Simulation summary

GdCoPb$_{5}$ in P4/mmm, no. 123 by r2SCAN meta-GGA -> average volume per atom 26.5 Å3/atom
RuAu7 in Fm-3m by r2SCAN meta-GGA -> average volume per atom 17.0 Å3/atom
BaSe in P6$_{3}$/mmc, no. 194 by r2SCAN meta-GGA -> average volume per atom 36.3 Å3/atom [expt.: BaSe (Fm-3m): volume 35.94 Å³/atom (diffraction)]
NbSe in P6$_{3}$/mmc, no. 194 by vdW-DF3-opt1 -> average volume per atom 17.5 Å3/atom